- L1₁-ordered PtCu, +1.6% isotropic strain within the (10-10) plane: HSE06 theoretical E_gap 0.00 eV
- Lu9Al3SO2 (space group P-3m1): SevenNet-l3i5 (machine-learned potential) lowest optical phonon frequency at Γ (imaginary shown as negative) -50.12 1/cm
- orthorhombic C₁₄H₉I (space group Pnma, orthorhombic): r2SCAN+D3(BJ) mean atomic volume 11.1 Å3/atom; vs measured: volume 11.48 Å³/atom (293 K, diffraction)
- monoclinic Cu₂ZnGeS₂Se₂ (space group C2, monoclinic): HSE06 theoretical lowest direct band-gap energy E_dir 1.331 eV; vs measured: Cu2ZnGeS2Se2 (alloy, I-4): band gap 1.69 eV (film, external quantum efficiency edge)